DFT results

Compound	Symmetry	Theory	Remark	Volume [Å³/atom]	measured
LaRuSn₃	I4mm, No. 107	DFT (r2SCAN)	-	25	LaRuSn3 (Pm-3n): volume 23.34 Å³/atom (diffraction)
Y3AsS2	P-3m1	DFT (r2SCAN)	-	22	-
Zr₂Au₂In	P4₂/mnm, No. 136	r2SCAN+rVV10	-	20	-
HfTi₄C₂N₃	C2/m, No. 12	DFT (r2SCAN)	-	10	-
L21 ErAu₂In	-	DFT (r2SCAN)	-	21	volume 20.21 Å³/atom (diffraction)
CaTiIr2Ge	I-4m2	DFT (r2SCAN)	-	18	-
ScIn₂N₃	Immm, No. 71	DFT (r2SCAN)	-	12	-
HfTiSnS₆	Cm, No. 8	rev-vdW-DF2	-	22	-
HfTi₃Cr₂Si₄	Amm2, No. 38	DFT (PBEsol)	-	14	-
SnSi2Ge3C2	Pmm2	GFN1-xTB (tight binding)	-	16	-
GaSiP	Cm, No. 8	hybrid DFT (HSE06)	-	20	-
Al₂Ga₂NPAs₂	C2, No. 5	mBEEF	-	19	-
Cd₆ZnHgS₆Te₂	P1, No. 1	hybrid DFT (HSE06)	-	27	-
Zr₄NiGe	I422, No. 97	DFT (r2SCAN)	-	19	-
WAs₄	C2/c, No. 15	SevenNet-0 (machine-learned potential)	doubtful: it relaxed to a cell whose proportions differ from the given one's by over 8%	20	-
La₂GaAl₂Si₃	Pm, No. 6	PET-MAD-S 1.6 (machine-learned potential)	-	21	-
Zr3NbGa2C2	P3m1	PET-OMAD-S (machine-learned potential)	-	16	-
LaCdInGaAl₄	P4mm, No. 99	BEEF-vdW	-	23	-
HgZn₄S₄Te	Cm, No. 8	Stillinger-Weber (force field)	-	22	-
Cd₂HgSSe₂	Cmc2₁, No. 36	SevenNet-l3i5 (machine-learned potential)	-	29	-
MnFeB₂	I4₁md, No. 109	MACE-MPA-0 (machine-learned potential)	-	8	-
Cs₂CuMnI₂Cl₄	Fmmm, No. 69	DFT (r2SCAN)	-	32	-
Zr₂CdAu	P2₁/m, No. 11	PET-OMat-S (machine-learned potential)	-	21	-
Cs₄N₆BrCl	Cmmm, No. 65	DFT (r2SCAN)	-	27	-
Sc₂HfIn₃	P4/mmm, No. 123	DFT (r2SCAN)	-	22	-
KRuS₃	R3̄m, No. 166	DFT (r2SCAN)	-	23	-
Co₂PdPtNi₈	C2/m, No. 12	SevenNet-0 (machine-learned potential)	-	12	-
Ti₆CON	P4₂nm, No. 102	hybrid DFT (HSE06)	-	12	-
PbMgSnSe₃	C2, No. 5	DFT (r2SCAN)	-	26	-
MgAlGaO₄	Imma, No. 74	DFT (PBEsol)	-	10	-
Sc₅Bi₃SbTe	Cm, No. 8	MACE-MPA-0 (machine-learned potential)	-	27	-
tolovkite (IrSbS)	-	DFT (r2SCAN)	-	19	IrSbS (Pca21): volume 18.23 Å³/atom (diffraction)